DFT results

crystal, symmetry, case, theory, result, experimental value
In2GaAlS6, P-6m2, pressurized to 4 GPa, DFT-PBEsol, cell length a 3.890 Å; unit cell dimension c 15.08 Å; crystal density 4.358 g cm⁻³; mean NN distance 2.392 Å; shortest S nearest-neighbour distance 2.246 Å; maximum first-shell S–neighbour separation r_max 2.620 Å, -
NaMn2PbF9, C2/c, -, PBE+U, cell length a 7.152 Å; lattice parameter b 13.24 Å; unit cell dimension c 7.793 Å; lattice angle β of the conventional cell 92.00 degrees, -
Ca2TiSnO6, P4/mmm, -, DFT-PBE, cell length a 3.983 Å; unit cell dimension c 7.928 Å; crystal density 4.525 g cm⁻³; mean NN distance 2.114 Å, -
Si2CN4, Aea2, -, DFT-PBEsol, cell length a 5.503 Å; lattice parameter b 13.98 Å; unit cell dimension c 4.867 Å; crystal density 2.203 g cm⁻³; mean NN distance 1.496 Å; shortest Si nearest-neighbour distance 1.693 Å, "a = 5.44, b = 13.58, c = 4.81 Å (powder, diffraction, on the paper's own axes)"